Calculated properties

We ran AM05 on the copper indium gallium selenide Cu2InGaSe4 in I-42m (ε_[001] = +2.25%, uniaxial) and found that its mean atomic volume is 24 A^3/atom.

Experiment gives SrTiO3 (cubic perovskite, Pm-3m) at ambient pressure a highest zone-centre phonon of 546 cm⁻¹ (earlier experimental reports). We ran r2SCAN on cubic perovskite strontium titanate (pressurized to 12 GPa) (remark: without LO-TO splitting) and found that its highest-frequency Γ mode without LO–TO splitting is 614 cm⁻¹.